ZrSi2-type hafnium disilicide, at 16 GPa / DFT-r2SCAN / volume: 14.6 A^3/atom [expt.: HfSi2 (Cmcm) at ambient pressure: volume = 16.23 Å³/atom (diffraction)]
NbMoAg₂Al₄ (P-4m2) / DFT-HSE06 / volume: 16.0 A^3/atom
Ni2AgGe (P4/mmm) / DFT-HSE06 (remark: doubtful: it relaxed to a cell whose proportions differ from the given one's by over 8%) / volume: 13.0 A^3/atom
Mg6IrRh2 (P-3m1) / DFT-PBEsol / bulk elastic modulus: 87 GPa
Sb₂S₂Se (R-3m) / DFT (LDA) (remark: doubtful: the gap is so narrow that the bands may be crossed or inverted) / calculated Eg: 0.04 eV [expt.: Sb2S2Se (alloy, Pnma): band gap = 1.42 eV (film, optical transmission)]
ScPtCd (I4mm) / DFT-r2SCAN / volume: 18.5 A^3/atom
LiCuGa₂Se₂S₂ (C2), -1.2% biaxial strain in the (010) plane / DFT-r2SCAN / lowest zone-center optical phonon frequency (negative if imaginary): 75.31 cm-1
ZrTiCu (P4/mmm) / EAM (force field) (remark: doubtful: it relaxed to a cell whose proportions differ from the given one's by over 8%) / Hill-averaged shear modulus GH: 39.62 GPa / Hill-averaged Young's modulus: 105.9 GPa / C11: 123.8 GPa / C12: 93.98 GPa / C13: 97.90 GPa / C33: 147.9 GPa
BiInS₃ (P2₁/m), +1.6% biaxial strain in the (010) plane, other dimensions held / DFT-HSE06 / calculated Eg: 2.06 eV [expt.: BiInS3 (Pnma): band gap = 1.3 eV (film, 500 nm, optical absorption)]
Ca₄Ir₃RhAg₂ (Cm) / MACE-MPA-0 (machine-learned potential) / E_f: -0.30 eV/atom
RhIn2 (I4/mcm) / PET-MAD-S 1.6 (machine-learned potential) (remark: doubtful; without LO-TO splitting) / highest-frequency Γ mode without LO–TO splitting: 202 cm-1
Li₂AcBSe₃S (Cm) / DFT-r2SCAN / mean shortest distance from S to any other atom: 1.919 angstrom / mean shortest distance from Se to any other atom: 2.091 angstrom
ZrWIr₆ (P4/mmm) / DFT-r2SCAN / bulk resistivity at room temperature: 9.2 micro-ohm cm
TaTi3Sb2P2 (P3m1) / DFT (LDA) / density of electronic states g(E) within roughly 0.2 eV on either side of the Fermi level: 0.416 states/eV per atom
strontium tin oxide (Cmcm) / DFT-PBEsol / lowest zone-center optical phonon frequency (negative if imaginary): 88.56 cm-1 / direction-averaged optical dielectric constant: 4.373 / polarization-averaged long-wavelength refractive index: 2.091
KBrCl₂ (P6₃/mmc) / DFT (LDA) (remark: without LO-TO splitting) / highest-frequency Γ mode without LO–TO splitting: 314 cm-1